Task: estimate the LDA result for Na4Zn2SnGeO8 (space group P-1).
Answer: formation energy from the elements -1.99 eV atom⁻¹

Q: What does PET-MAD-S 1.6 (machine-learned potential) give for La_Sr in cubic strontium titanate (space group Pm-3m) (1 in 8)?
A: The energy of substitution is -1.14 eV.

Experimentally, CoC2N2S2 (C2/m) has a volume of 16.55 Å³/atom (2 K, diffraction).
Task: estimate the r2SCAN+rVV10 result for CoC2N2S2 (space group C2/m).
Answer: cell volume per atom 14.9 Å3/atom

Task: estimate the PBEsol result for the (100) facet of BaNi2AsP (space group I4mm) (4.0 Å film).
Answer: density of states within about 0.2 eV of the Fermi energy 0.479 states/eV per atom